{"formula": "L10 PtCo", "sg": "P4/mmm", "xc": "r2SCAN+rVV10", "total magnetic moment per atom [μ_B/atom]": 1.2, "lab value": "net moment 1.2 μB/atom"}
{"formula": "BiPb3Cs3", "sg": "Cm", "xc": "r2SCAN", "volume [Å3/atom]": 51}
{"formula": "PdBr2", "sg": "C2/m", "xc": "r2SCAN+rVV10", "density ρ [g/cm^3]": 5.51, "formation energy with respect to competing phases [meV atom⁻¹]": 34, "atomization energy per atom [eV/atom]": 2.84, "lab value": "PdBr2 (P21/c): cohesive energy 2.47 eV per atom (heats of formation); PdBr2 (amorphous): density 5.173 g/cm³ (288 K)"}
{"formula": "Al8Mn4La", "sg": "I4/mmm", "xc": "r2SCAN", "highest magnetic moment on any atom [μB]": 2.96, "μ_0M_s [T]": 0.00, "absolute value of the spin polarization at E_F [%]": 0.0, "energy change from FM to the most stable non-FM ordering [meV per magnetic atom]": -10}